Task: estimate the r²SCAN+rVV10 result for Ba3GeO (space group P42/nmc, tetragonal).
Answer: computed E_g 0.34 eV
Experimentally, Ba3GeO (Pnma) has an optical gap of 0.58 eV (at an unstated temperature, by diffuse reflectance, on a polycrystal).

Q: What does HSE give for Ga2GeSe (space group I-42d, tetragonal)?
A: The computed E_g is 1.19 eV.

Task: estimate the r²SCAN result for CsLa6Ta11WO40 (space group P-1, triclinic).
Answer: computed E_g 2.29 eV

Task: estimate the r²SCAN+rVV10 result for InSeF (space group C2/m).
Answer: computed E_g 1.36 eV

Task: estimate the r²SCAN+D4 result for YSc3Hf5Ge8Se24 (space group Cm).
Answer: computed E_g 0.00 eV

Task: estimate the HSE result for Bi2O2(SO4) (space group C2/c, monoclinic).
Answer: computed E_g 4.12 eV

Task: estimate the r²SCAN result for aluminum chromium oxide (AlCr3O6) (space group R3, rhombohedral).
Answer: computed E_g 2.69 eV

Task: estimate the r²SCAN result for La2Pd6Si (space group Immm).
Answer: computed E_g 0.00 eV